According to PET-OMat-S (machine-learned potential), Al1 Bi1 In1 P1 in Pmc2₁ has a lowest zone-center optical phonon frequency (negative if imaginary) of 26.03 cm⁻¹.
According to DFT-PBEsol, F1 Na1 O4 S1 Zn1 in C2/c has a lowest zone-center optical phonon frequency (negative if imaginary) of 10.18 cm⁻¹.
According to DFT-PBEsol, ordered Mg₀.₂₅Hg₀.₁₂₅Zn₀.₆₂₅Se in P3m1 (fixed Mg₂HgZn₅S₈ cell) has a lowest zone-center optical phonon frequency (negative if imaginary) of -27.02 cm⁻¹.
At the PET-OMat-S+D3(BJ) (machine-learned potential) level, 2H β-GaSe ((10-10) plane strained biaxially by -1%) shows a lowest zone-center optical phonon frequency (negative if imaginary) of 20.13 cm⁻¹.
At the DFT-HSE06 level, Mg2 Ni1 Zn3 in R-3m shows a lowest zone-center optical phonon frequency (negative if imaginary) of 91.41 cm⁻¹.
At the MACE-MPA-0 (machine-learned potential) level, Au1 Pt1 Ru1 V1 in Pmmm ((100)-plane biaxial strain: +3%, cell clamped out of plane) shows a lowest zone-center optical phonon frequency (negative if imaginary) of -75.93 cm⁻¹.
At the DFT-PBEsol level, LaScS2 in P4/mmm shows a lowest zone-center optical phonon frequency (negative if imaginary) of 99.80 cm⁻¹.
According to MACE-MPA-0 (machine-learned potential), ordered SrPb₂Te₂.₅S₀.₅ in C2/m (fixed Sr₂Sn₄Te₅S cell) has a lowest zone-center optical phonon frequency (negative if imaginary) of 35.38 cm⁻¹.
According to DFT-PBEsol, Cu2 S2 Se2 Si1 Zn1 in Fmm2 ((001) plane strained biaxially by -2%) has a lowest zone-center optical phonon frequency (negative if imaginary) of 68.84 cm⁻¹.
According to MACE-MPA-0 (machine-learned potential), O8 Si2 Ta1 Y1 in I-4m2 has a lowest zone-center optical phonon frequency (negative if imaginary) of 133.4 cm⁻¹.
At the DFT-PBEsol level, Nb5VMo2 in C2 (-3% uniaxial strain along [100]) shows a lowest zone-center optical phonon frequency (negative if imaginary) of 155.1 cm⁻¹.
According to DFT-r2SCAN, AlB2-type HfB₂ (+3% uniaxial deformation along [11-20], cell otherwise fixed) has a lowest zone-center optical phonon frequency (negative if imaginary) of 418.4 cm⁻¹.
At the rVV10 level, Pt3 Se10 Sn1 Ti1 in P3m1 (at 1.5 GPa) shows a lowest zone-center optical phonon frequency (negative if imaginary) of 19.74 cm⁻¹.
According to DFT-HSE06, In3Ga2P4Sb in Cm (+1.5% shear strain between [100] and [010]) has a lowest zone-center optical phonon frequency (negative if imaginary) of 60.72 cm⁻¹.
According to DFT-r2SCAN, ordered RbIn₀.₅Al₀.₅S₂ in P2/m has a lowest zone-center optical phonon frequency (negative if imaginary) of 63.33 cm⁻¹, a mean electronic dielectric constant ε_∞ of 4.902 and an orientationally averaged refractive index in the long-wavelength limit of 2.214.
At the DFT-r2SCAN level, Ruddlesden–Popper Sr₄Ti₃O₁₀ ((110) plane strained biaxially by +1.6%) shows a lowest zone-center optical phonon frequency (negative if imaginary) of -90.47 cm⁻¹, a mean electronic dielectric constant ε_∞ of 5.104 and an orientationally averaged refractive index in the long-wavelength limit of 2.259. As measured, unstrained Sr4Ti3O10 (I4/mmm) has an electronic permittivity of 4.7 (powder, infrared reflectivity fit).